DFT results

When Na8Li4Mn2BrCl15 (#115) is calculated with DFT-r2SCAN, the computed widest band gap in the vicinity of the Fermi level is 3.743 eV and the computed E_LUMO − E_HOMO is 3.743 eV. Experiment gives undoped K2SiF6 (Fm-3m) an optical gap of 9.6 eV (powder, 7.3 K, exciton peak in synchrotron VUV luminescence excitation spectrum). When a neutral H_i center in cubic potassium fluorosilicate (36-atom cell) is calculated with HSEsol, the computed widest band gap in the vicinity of the Fermi level is 5.624 eV, the computed E_LUMO − E_HOMO is 5.624 eV, the M_tot per cell is 1 Bohr magnetons and the largest on-site spin moment is 0.756 Bohr magnetons. As measured, SbSeI (Pnma) has an optical gap of 1.63 eV (optical absorption). We ran DFT (LDA) on antimony selenoiodide (#62) and found that its computed widest band gap in the vicinity of the Fermi level is 1.207 eV and its computed E_LUMO − E_HOMO is 1.207 eV. In the lab, undoped GeTe (distorted rock salt, R3m) shows a band gap of 0.6 eV. We ran DFT-PBEsol on a neutral Ge vacancy in alpha-GeTe (R3m) (under +1% of biaxial strain in the (0001) plane, 32-atom cell) and found that its computed widest band gap in the vicinity of the Fermi level is 0.388 eV and its computed E_LUMO − E_HOMO is 0.000 eV. We ran DFT-PBEsol on a sheet of WSeTe and found that its computed widest band gap in the vicinity of the Fermi level is 1.471 eV and its computed E_LUMO − E_HOMO is 1.471 eV. When a neutral Va_Al center (site 2 of 3) in InAl5Sb6 (#21) (24-atom cell) is calculated with TPSS, the computed widest band gap in the vicinity of the Fermi level is 0.836 eV and the computed E_LUMO − E_HOMO is 0.000 eV. We ran DFT-PBEsol on a Ta_Zr center in Sr2ZrTiO6 (#87) (1 in 4) and found that its computed widest band gap in the vicinity of the Fermi level is 2.698 eV and its computed E_LUMO − E_HOMO is 0.000 eV. We ran DFT-PBEsol on a neutral Va_Zn center (site 1 of 3) in CdHgZn3S5 (#8) (30-atom cell) (remark: doubtful: the moment doesn't fit the electron count, so bands are partly filled on this k-mesh) and found that its computed widest band gap in the vicinity of the Fermi level is 0.867 eV and its computed E_LUMO − E_HOMO is 0.000 eV. We ran HSE06@PBE on Ge3SiO8 (P2) and found that its computed widest band gap in the vicinity of the Fermi level is 3.918 eV and its computed E_LUMO − E_HOMO is 3.918 eV. Experiment gives ZnO (phase not stated) a band gap of 3.4 eV (intrinsic, undoped). When a neutral Li interstitial in ZnO (P42/mnm) (under +3% of biaxial strain in the (001) plane, 32-atom cell) is calculated with PBE+D3, the computed widest band gap in the vicinity of the Fermi level is 0.592 eV and the computed E_LUMO − E_HOMO is 0.000 eV. When a neutral Va_Al center (next to 1 In and 3 Se) in a sheet of Al2InGaSe4 (32-atom cell) is calculated with DFT-PBE (remark: doubtful: the moment doesn't fit the electron count, so bands are partly filled on this k-mesh), the computed widest band gap in the vicinity of the Fermi level is 1.193 eV and the computed E_LUMO − E_HOMO is 0.000 eV. We ran DFT-PBEsol on a Zn_Ga center in InGaAl2N4 (#111) (under +1% of biaxial strain in the (001) plane, 1 in 4) and found that its computed widest band gap in the vicinity of the Fermi level is 1.732 eV and its computed E_LUMO − E_HOMO is 0.000 eV. We ran DFT-PBE on a Bi_Te center (next to 3 Mo) in ordered W0.5Mo0.5Te2 (#187) (6.25% Bi) and found that its computed widest band gap in the vicinity of the Fermi level is 0.604 eV and its computed E_LUMO − E_HOMO is 0.000 eV. We ran LAK on a Ti_In center in ordered In0.4Al0.6N (#166) (1 in 8) and found that its computed widest band gap in the vicinity of the Fermi level is 1.991 eV and its computed E_LUMO − E_HOMO is 0.000 eV. Measurements on Si3N4 (amorphous) find a band gap of 5.0 eV (approximate value). We ran DFT (LDA) on beta-silicon nitride and found that its computed widest band gap in the vicinity of the Fermi level is 3.993 eV and its computed E_LUMO − E_HOMO is 3.993 eV. Measurements on Mo2S3Se (alloy, P63/mmc) find an optical gap of 1.79 eV (1 layer, photoluminescence). When W substituting for Mo (next to 4 S and 2 Se) in Mo2S3Se (P-1) (1 in 8) is calculated with HSE06@PBE, the computed widest band gap in the vicinity of the Fermi level is 1.207 eV and the computed E_LUMO − E_HOMO is 1.207 eV. We ran PBE0 on a Pb_Sn center in ordered Si0.5Sn0.5 (#187) (25% Pb) and found that its computed widest band gap in the vicinity of the Fermi level is 1.100 eV and its computed E_LUMO − E_HOMO is 1.100 eV. We ran PBE0@PBE on a Zr_Hf center in a sheet of SnGeHf2O6 (1 in 6) and found that its computed widest band gap in the vicinity of the Fermi level is 5.018 eV and its computed E_LUMO − E_HOMO is 5.018 eV. We ran DFT (LDA) on a neutral Ge_Si center (site 1 of 7) in ordered Ge0.125Si0.875 (#12) (32-atom cell) and found that its computed widest band gap in the vicinity of the Fermi level is 0.501 eV and its computed E_LUMO − E_HOMO is 0.501 eV. We ran PBEsol0 on Mg2GeSiO6 (#146) and found that its computed widest band gap in the vicinity of the Fermi level is 7.256 eV and its computed E_LUMO − E_HOMO is 7.256 eV. We ran DFT-r2SCAN on BaSr2Ti3O9 (#164) and found that its computed widest band gap in the vicinity of the Fermi level is 2.221 eV and its computed E_LUMO − E_HOMO is 2.221 eV. We ran MS2 on a Cl_Se center in antifluorite lithium selenide (1 in 16) and found that its computed widest band gap in the vicinity of the Fermi level is 3.196 eV and its computed E_LUMO − E_HOMO is 0.000 eV. When a neutral Li_i center in ThHf2O6 (#162) (27-atom cell) is calculated with DFT-PBEsol, the computed widest band gap in the vicinity of the Fermi level is 4.445 eV and the computed E_LUMO − E_HOMO is 0.000 eV. When a Se_P center in hexagonal lithium phosphide (1 in 6) is calculated with DFT-r2SCAN (remark: doubtful: the moment doesn't fit the electron count, so bands are partly filled on this k-mesh), the computed widest band gap in the vicinity of the Fermi level is 0.854 eV and the computed E_LUMO − E_HOMO is 0.000 eV.